Calculated properties

Q: What does MACE-MPA-0 (machine-learned potential) give for Ta2MoFe in P4/mmm?
A: The G_VRH is 99.92 GPa, the E_VRH is 266.4 GPa, the elastic constant C11 is 473.8 GPa, the elastic constant C12 is 164.9 GPa, the elastic constant C13 is 165.2 GPa and the elastic constant C33 is 458.7 GPa.

Task: estimate the PET-OMat-S (machine-learned potential) result for Mn3Fe3Co2 in P21/m (2:2 superlattice).
Answer: G_VRH 132.2 GPa, E_VRH 314.5 GPa, νH 0.190, polycrystalline longitudinal sound velocity 6.179 km/s, vt (polycrystal) 3.823 km/s and Debye temperature from elastic constants 576.2 K

Task: estimate the PBEsol result for Fe2Co4ZnSi in P4/mmm (1:1 superlattice).
Answer: G_VRH 102.5 GPa, E_VRH 267.3 GPa, νH 0.304, polycrystalline longitudinal sound velocity 6.563 km/s, vt (polycrystal) 3.486 km/s and Debye temperature from elastic constants 523.9 K

Q: What does PET-MAD-S 1.6 (machine-learned potential) give for LaCuHgAu in C2/m (2:2 superlattice)?
A: The G_VRH is 16.85 GPa, the E_VRH is 46.88 GPa, the νH is 0.391, the polycrystalline longitudinal sound velocity is 2.913 km/s, the vt (polycrystal) is 1.231 km/s and the Debye temperature from elastic constants is 147.0 K.

Q: What does PET-OMat-S (machine-learned potential) give for MoWFe6 in Amm2 (1:1 superlattice)?
A: The G_VRH is 71.75 GPa, the E_VRH is 190.4 GPa, the max. Γ phonon freq. (computed cell) is 275.9 1/cm, the νH is 0.327, the polycrystalline longitudinal sound velocity is 5.215 km/s and the vt (polycrystal) is 2.644 km/s.

Task: estimate the EAM (force field) result for Zr2Ti2Ag in Cmmm (1:1 superlattice).
Answer: G_VRH 28.81 GPa, E_VRH 79.08 GPa, νH 0.373, polycrystalline longitudinal sound velocity 4.681 km/s, vt (polycrystal) 2.109 km/s and Debye temperature from elastic constants 261.8 K

Q: What does PET-OMat-S (machine-learned potential) give for Ti2AlInN in P2/m (1:1 superlattice)?
A: The G_VRH is 46.07 GPa, the E_VRH is 120.3 GPa, the νH is 0.306, the polycrystalline longitudinal sound velocity is 5.547 km/s, the vt (polycrystal) is 2.933 km/s and the Debye temperature from elastic constants is 390.7 K.

Task: estimate the PET-OMat-S (machine-learned potential) result for rock-salt ZnO in Fm-3m.
Answer: G_VRH 56.66 GPa, E_VRH 152.1 GPa, elastic constant C11 206.1 GPa, elastic constant C12 137.2 GPa, elastic constant C44 79.07 GPa and νH 0.342
Experimentally, ZnO (P63mc) has a shear modulus of 45.6 GPa (polycrystal, 298 K, density 5700 kg/m3, read from graph), a Young's modulus of 127 GPa and a Poisson's ratio of 0.345 (isotropic average of measured elastic constants).

Q: What does EAM (force field) give for W8CoNi in P4/n (2:2 superlattice)?
A: The G_VRH is 118.4 GPa, the E_VRH is 303.0 GPa, the νH is 0.280, the polycrystalline longitudinal sound velocity is 4.738 km/s, the vt (polycrystal) is 2.621 km/s and the Debye temperature from elastic constants is 350.1 K.

Q: What does rigid-ion Morse (force field) give for ZrGeO4 in Cmmm?
A: The G_VRH is 135.2 GPa, the E_VRH is 348.5 GPa, the max. Γ phonon freq. (computed cell) is 956.4 1/cm, the νH is 0.288, the polycrystalline longitudinal sound velocity is 8.932 km/s and the vt (polycrystal) is 4.870 km/s.

Q: What does PET-OMat-S (machine-learned potential) give for V5Pt in Cmmm?
A: The G_VRH is 75.81 GPa, the E_VRH is 201.9 GPa, the max. Γ phonon freq. (computed cell) is 304.3 1/cm, the νH is 0.332, the polycrystalline longitudinal sound velocity is 5.751 km/s and the vt (polycrystal) is 2.885 km/s.

Task: estimate the PET-OMat-S (machine-learned potential) result for Fe4MnCoPt2 in P-6m2 (1 + 1 superlattice).
Answer: G_VRH 57.40 GPa, E_VRH 158.1 GPa, elastic constant C11 309.4 GPa, elastic constant C12 187.2 GPa, elastic constant C13 141.6 GPa and elastic constant C33 369.2 GPa

Q: What does PET-MAD-S 1.6 (machine-learned potential) give for AlGaN2 in P3m1 (3:3 superlattice)?
A: The G_VRH is 117.2 GPa, the E_VRH is 292.2 GPa, the νH is 0.246, the Vickers hardness HV from an empirical formula is 17.70 GPa, the polycrystalline longitudinal sound velocity is 8.562 km/s and the vt (polycrystal) is 4.968 km/s.

Task: estimate the PET-MAD-S 1.6 (machine-learned potential) result for Cu2InAlS2Te2 in P1.
Answer: G_VRH 24.94 GPa, E_VRH 65.74 GPa, max. Γ phonon freq. (computed cell) 403.2 1/cm, νH 0.318, polycrystalline longitudinal sound velocity 4.273 km/s and vt (polycrystal) 2.208 km/s

Q: What does SevenNet-l3i5+D3(BJ) (machine-learned potential) give for Ca6SnGeO2 in Pmma (2:2 superlattice)?
A: The G_VRH is 38.32 GPa, the E_VRH is 97.26 GPa, the νH is 0.269, the polycrystalline longitudinal sound velocity is 5.786 km/s, the vt (polycrystal) is 3.252 km/s and the Debye temperature from elastic constants is 388.9 K.

Task: estimate the PET-OMat-S (machine-learned potential) result for HfZrNi2Au2Si4 in P-4m2 (1:1 superlattice).
Answer: G_VRH 48.13 GPa, E_VRH 130.8 GPa, νH 0.359, polycrystalline longitudinal sound velocity 4.764 km/s, vt (polycrystal) 2.234 km/s and Debye temperature from elastic constants 301.0 K

Task: estimate the PBEsol result for BaSrAu2As2 in P-6m2 (2:2 superlattice).
Answer: G_VRH 34.70 GPa, E_VRH 87.63 GPa, νH 0.263, polycrystalline longitudinal sound velocity 3.595 km/s, vt (polycrystal) 2.040 km/s and Debye temperature from elastic constants 229.4 K

Q: What does PET-OMat-S (machine-learned potential) give for LaYNi2Au in Pmma (2:2 superlattice)?
A: The G_VRH is 25.42 GPa, the E_VRH is 68.87 GPa, the νH is 0.355, the polycrystalline longitudinal sound velocity is 3.589 km/s, the vt (polycrystal) is 1.703 km/s and the Debye temperature from elastic constants is 208.2 K.

Task: estimate the PET-OMat-S (machine-learned potential) result for RuCoCuGa in P4mm.
Answer: G_VRH 58.82 GPa, E_VRH 158.4 GPa, elastic constant C11 186.7 GPa, elastic constant C12 158.9 GPa, elastic constant C13 158.0 GPa and elastic constant C33 231.6 GPa

Q: What does PET-OMAD-S (machine-learned potential) give for Sr3Pb3N2Bi2 in P-6m2 (1:1 superlattice)?
A: The G_VRH is 17.60 GPa, the E_VRH is 45.50 GPa, the max. Γ phonon freq. (computed cell) is 484.0 1/cm, the νH is 0.293, the polycrystalline longitudinal sound velocity is 2.696 km/s and the vt (polycrystal) is 1.459 km/s.

Task: estimate the PET-OMat-S (machine-learned potential) result for Ti2Ni2SiGe in P21/m (2:2 superlattice).
Answer: G_VRH 80.19 GPa, E_VRH 206.1 GPa, max. Γ phonon freq. (computed cell) 405.1 1/cm, νH 0.285, polycrystalline longitudinal sound velocity 6.460 km/s and vt (polycrystal) 3.542 km/s

Q: What does PET-OMat-S (machine-learned potential) give for Li2WS3 in R-3c?
A: The G_VRH is 57.01 GPa, the E_VRH is 138.4 GPa, the elastic constant C11 is 146.9 GPa, the elastic constant C12 is 38.24 GPa, the elastic constant C13 is 50.47 GPa and the elastic constant C33 is 154.3 GPa.

Task: estimate the SevenNet-0 (machine-learned potential) result for Cu6InSn in P-3m1 (2 + 2 superlattice).
Answer: G_VRH 17.48 GPa, E_VRH 49.76 GPa, νH 0.423, polycrystalline longitudinal sound velocity 3.844 km/s, vt (polycrystal) 1.403 km/s and Debye temperature from elastic constants 195.1 K

Task: estimate the PET-MAD-S 1.6 (machine-learned potential) result for LaCdSi in I41md.
Answer: G_VRH 30.46 GPa, E_VRH 80.04 GPa, elastic constant C11 103.6 GPa, elastic constant C12 48.22 GPa, elastic constant C13 53.27 GPa and elastic constant C33 134.8 GPa

Task: estimate the MACE-MPA-0 (machine-learned potential) result for Nb2Pd3Pt3 in Pmmm (1 + 1 superlattice).
Answer: G_VRH 102.9 GPa, E_VRH 269.4 GPa, νH 0.309, polycrystalline longitudinal sound velocity 5.109 km/s, vt (polycrystal) 2.685 km/s and Debye temperature from elastic constants 355.8 K

Task: estimate the MACE-MPA-0 (machine-learned potential) result for TiNbCu4Al2 in P4/mmm (1 + 1 superlattice).
Answer: G_VRH 57.11 GPa, E_VRH 150.6 GPa, elastic constant C11 178.2 GPa, elastic constant C12 103.1 GPa, elastic constant C13 124.9 GPa and elastic constant C33 184.2 GPa

Q: What does EAM (force field) give for ZrTiAl6 in I4mm (1:1 superlattice)?
A: The G_VRH is 13.22 GPa, the E_VRH is 37.31 GPa, the max. Γ phonon freq. (computed cell) is 278.1 1/cm, the νH is 0.411, the polycrystalline longitudinal sound velocity is 4.960 km/s and the vt (polycrystal) is 1.928 km/s.

Q: What does MACE-MPA-0 (machine-learned potential) give for PtRhIn4 in Pmmn (2 + 2 superlattice)?
A: The G_VRH is 23.76 GPa, the E_VRH is 64.76 GPa, the νH is 0.363, the polycrystalline longitudinal sound velocity is 3.425 km/s, the vt (polycrystal) is 1.589 km/s and the Debye temperature from elastic constants is 189.4 K.

Q: What does PET-OMAD-S+D3(BJ) (machine-learned potential) give for Ag2AlGaS4 in I-4 (1:1 superlattice)?
A: The G_VRH is 14.11 GPa, the E_VRH is 39.88 GPa, the max. Γ phonon freq. (computed cell) is 440.6 1/cm, the νH is 0.413, the polycrystalline longitudinal sound velocity is 4.588 km/s and the vt (polycrystal) is 1.764 km/s.

Q: What does PET-OMAD-S (machine-learned potential) give for SrPt3C in P4mm?
A: The G_VRH is 60.42 GPa, the E_VRH is 161.7 GPa, the elastic constant C11 is 233.7 GPa, the elastic constant C12 is 147.4 GPa, the elastic constant C13 is 117.9 GPa and the elastic constant C33 is 262.4 GPa.

Task: estimate the MACE-MPA-0+D3(BJ) (machine-learned potential) result for CuHg2BS4 in I-4.
Answer: G_VRH 21.91 GPa, E_VRH 60.29 GPa, elastic constant C11 107.6 GPa, elastic constant C12 77.91 GPa, elastic constant C13 72.09 GPa and elastic constant C33 83.57 GPa

Q: What does PET-OMat-S (machine-learned potential) give for Hf3Ti3Au2 in Pmma (2 + 2 superlattice)?
A: The G_VRH is 50.86 GPa, the E_VRH is 133.3 GPa, the νH is 0.310, the polycrystalline longitudinal sound velocity is 3.981 km/s, the vt (polycrystal) is 2.087 km/s and the Debye temperature from elastic constants is 260.1 K.